DFT results

Calculations on alpha-PbO2-type SnO2 (space group Pbcn, orthorhombic) (+2.4% biaxial strain in the (001) plane, other dimensions held) with r2SCAN yield a computed band gap of 1.6 eV. Measurements on SnO2 (Pbcn) find a band gap of 3.74 eV (film, optical transmission). With rVV10, we obtain for tetragonal CrCo2Te4 (space group P-42m, tetragonal) (remark: not the ground state) a computed band gap of 0.0 eV. With PBEsol+D3(BJ), we obtain for trigonal ordered Mg0.25Zn0.75S0.75Te0.25 (space group P3m1, trigonal) (on the lattice of CdZn3S3Te) a computed band gap of 0.0 eV. With optB88-vdW, we obtain for cubic Ni4TiSc (space group F-43m, cubic) a computed band gap of 0.0 eV.